Compound  Space group  System  measured  Method  Net magnetic moment [μB/atom]
PbMnWO6  No. 149  parallel spin alignment  -  HSE12s  0.3
Sc6IrCo  I4/mmm  -  -  PBEsol  0.2
ZrCrSb  No. 62  -0.8% uniaxial deformation along [010]  -  PBEsol+U  0.0
Fe4Ni2ZnGa  P-4m2  -  -  PBEsol  1.2
CmPt2  Fd-3m  +1% uniaxial strain along [111], other dimensions held  -  HSE06  2.4
ZrMnZn3Hg  No. 160  uniaxial ε_[0001] = +2.4%, ε_⊥ = 0  -  HSE12s  0.6
Co3Ga2Ge  Cmmm  spins alternating (001) planes  -  PBEsol  0.0
W2CrTe4Se2  No. 156  -  -  r2SCAN+rVV10  0.2
LaCo2GeSb  P4/nmm  on the lattice of LaAg2GeSb  -  r2SCAN  0.8
USiS  No. 129  biaxial ε_∥ = +2.4%, (001) plane  -  r2SCAN  0.7
RbK2CoF5  No. 127  -  -  r2SCAN  0.3
Y3CoAg2  P4/mmm  -  -  AM05  0.1
BaIrSnO6  No. 149  -  -  HSE06  0.3
Fe3C  P6322  -  Fe3C (cementite, Pnma): saturation moment per atom = 1.2 μB (291 K, average per Fe atom at 18 C)  PBEsol  1.4
Ti2TaNbNi2Al10  No. 139  -  -  optB86b-vdW  0.1
MnS2  No. 164  (0001) biaxial strain, ε_∥ = +3.6%, ε_⊥ = 0  -  rev-vdW-DF2  1.0
Mn2B2Ge  Cmmm  -  -  r2SCAN  0.5
Rb3FeO4  I4/mmm  -  -  PBEsol  0.6
Cs2NaVClF5  No. 107  spins antiparallel between neighbouring (001) planes  -  r2SCAN  0.0
Fe3B  Pnma  -  -  TM  1.5
CeCoSi  No. 129  -0.75% uniaxial deformation along [001]  -  PBEsol  0.4
MgFePd6  No. 65  -  -  PBEsol  0.6
Co5Ni3Mn2  No. 38  -  -  r2SCAN  1.7
D03 Fe3Ge  -  +1.5% uniaxial deformation along [111]  unstrained Fe3Ge (Fm-3m): saturation moment per atom = 1.323 μB (saturation magnetisation)  MS2  1.5